EAM (force field) predicts that Cu (space group Fm3̄m, No. 225) has a shear modulus (Hill average) of 46.16 GPa, a Young's modulus (Hill average) of 124.7 GPa, an elastic constant C11 of 167.4 GPa, an elastic constant C12 of 124.5 GPa, an elastic constant C44 of 76.58 GPa and a Poisson's ratio (Hill average) of 0.350. Measurements on it find a shear modulus of 48.3 GPa (fcc), a Young's modulus of 117 GPa (fcc), a C11 of 168 GPa (fcc, single crystal), a C12 of 122.1 GPa (single crystal, 298 K), a C44 of 75.4 GPa (fcc) and a Poisson's ratio of 0.34 (isotropic).

SevenNet-0 (machine-learned potential) gives rutile HfO2 (space group P42/mnm) a shear modulus (Hill average) of 93.70 GPa, a Young's modulus (Hill average) of 242.2 GPa, an elastic constant C11 of 245.7 GPa, an elastic constant C12 of 164.2 GPa, an elastic constant C13 of 137.5 GPa and an elastic constant C33 of 408.3 GPa. In experiments on HfO2 (P21/c), the shear modulus is 109.2 GPa (powder, sonic resonance at room temperature). In experiments on HfO2 (monoclinic, P21/c), the Young's modulus is 240 GPa (298 K).

MACE-MPA-0 (machine-learned potential) gives MoW₃Si₈ (space group P2/m, No. 10) a shear modulus (Hill average) of 195.3 GPa and a Young's modulus (Hill average) of 479.8 GPa.

Stillinger-Weber (force field) predicts that Zn3CdS3Se (space group Amm2) has a shear modulus (Hill average) of 36.43 GPa, a Young's modulus (Hill average) of 94.96 GPa, a Poisson's ratio (Hill average) of 0.303, a longitudinal speed of sound in a polycrystal of 5.294 km/s, a transverse speed of sound in a polycrystal of 2.813 km/s and an elastic Debye temperature of 335.0 K.

r2SCAN predicts that In₂PAs (space group P4̄m2, No. 115) has a shear modulus (Hill average) of 32.12 GPa, a Young's modulus (Hill average) of 82.46 GPa, an elastic constant C11 of 113.8 GPa, an elastic constant C12 of 27.17 GPa and an elastic constant C13 of 49.46 GPa.

GFN1-xTB (tight binding) predicts that Ga₅In₃P₈ (space group P3m1, No. 156) has a shear modulus (Hill average) of 33.73 GPa, a Young's modulus (Hill average) of 87.39 GPa, an elastic constant C11 of 116.5 GPa, an elastic constant C12 of 48.31 GPa, an elastic constant C13 of 40.45 GPa and an elastic constant C33 of 152.3 GPa.

PET-OMat-S (machine-learned potential) gives rock-salt MgS (space group Fm-3m) a shear modulus (Hill average) of 51.28 GPa, a Young's modulus (Hill average) of 124.1 GPa, an elastic constant C11 of 135.7 GPa, an elastic constant C12 of 39.05 GPa, an elastic constant C44 of 53.35 GPa and a Poisson's ratio (Hill average) of 0.210.

GFN1-xTB (tight binding) gives hexagonal-diamond Ge (space group P6₃/mmc, No. 194) a shear modulus (Hill average) of 31.51 GPa, a Young's modulus (Hill average) of 82.24 GPa, an elastic constant C11 of 115.7 GPa, an elastic constant C12 of 55.92 GPa, an elastic constant C13 of 39.96 GPa and an elastic constant C33 of 129.5 GPa. As measured, Ge (Fd-3m) has a shear modulus of 54.8 GPa and a Young's modulus of 131.1 GPa (298 K).

MACE-MPA-0 (machine-learned potential) predicts that AlGaAsSb (space group Pmm2, No. 25) has a shear modulus (Hill average) of 28.20 GPa and a Young's modulus (Hill average) of 72.40 GPa.

PET-OMat-S (machine-learned potential) predicts that TaAs (space group Fm-3m) has a shear modulus (Hill average) of 45.73 GPa, a Young's modulus (Hill average) of 124.8 GPa and an energy relative to the I41md structure of 568.5 meV/atom.

GFN1-xTB (tight binding) gives hexagonal diamond Sn (space group P6₃/mmc, No. 194) a shear modulus (Hill average) of 21.08 GPa, a Young's modulus (Hill average) of 56.38 GPa, an elastic constant C11 of 89.00 GPa, an elastic constant C12 of 47.24 GPa, an elastic constant C13 of 37.62 GPa and an elastic constant C33 of 97.43 GPa. Experimentally, Sn (I41/amd) has a shear modulus of 20 GPa and a Young's modulus of 54.3 GPa (polycrystal, 291 K, cast, static or longitudinal vibrations).

MACE-MPA-0 (machine-learned potential) predicts that Si₂SnGe (space group P4̄m2, No. 115) has a shear modulus (Hill average) of 29.95 GPa, a Young's modulus (Hill average) of 78.66 GPa, an elastic constant C11 of 112.8 GPa, an elastic constant C12 of 40.37 GPa, an elastic constant C13 of 55.94 GPa and an elastic constant C33 of 101.6 GPa.